Simulation summary

| Formula | Space group | System | Method | Remark | Result | experimental value |
|---|---|---|---|---|---|---|
| PdNiTe | Pnma, #62 | (010) surface, 9.4 Å thick film | r2SCAN+rVV10 | - | specific surface energy 1.12 J/m2 | - |
| La2NiGa6 | Fm-3m | - | DFT (r2SCAN) | - | E_f -0.61 eV/atom | - |
| wolframite InNbO4 | - | Cu-on-In substitution (Cu_In), dopant: Cu, 12.5% | DFT-PBEsol | - | M_tot per cell 2 μ_B; maximum local spin moment 0.912 μ_B | - |
| ThPtIn | P-62m, #189 | (10-10) surface, 19.5 Å thick film | PET-OMat-S (machine-learned potential) | - | specific surface energy 1.24 J/m2 | - |
| BaSrCl4 | R-3m, #166 | I-on-Cl substitution (I_Cl) (10-fold site), substitution level 1/16 | DFT (r2SCAN) | doubtful | c-axis lattice parameter 24.84 angstrom | - |
| AgCuTl2Cl6 | I4/mmm | - | DFT-PBEsol | - | single-crystal elastic constant C33 38.40 GPa; single-crystal elastic constant C44 7.14 GPa; ν_VRH 0.358; longitudinal wave velocity of the polycrystalline aggregate 2.874 km s⁻¹; isotropic aggregate V_S 1.352 km s⁻¹; elastic-constant Debye temperature T_D 158.5 K | - |
| Mn3Sn | P63/mmc | Cd substituting for Sn, 1 in 6 | DFT (LDA) | - | density of electronic states g(E) within roughly 0.4 eV on either side of the Fermi level 1.415 states/eV per atom; near-E_F spin polarization 25.46 %; M_tot per cell 31.13 μ_B; maximum local spin moment 1.848 μ_B | - |
| TaCo2Al | Fm-3m, #225 | - | DFT-PBEsol | - | total magnetic moment per atom 0.49 Bohr magnetons per atom | saturation moment per atom = 0.375 μB |